DFT results

* WZ aluminum arsenide: PBEsol (remark: without LO-TO splitting) highest Γ-point phonon frequency 357 1/cm; vs experiment: AlAs (zinc blende, F-43m): highest zone-centre phonon = 363 cm⁻¹ (Raman)
* PtAuNi2Si4 [Pm]: revPBE near-Fermi-level density of states (DOS, window half-width ≈ 0.2 eV) 0.410 states/eV per atom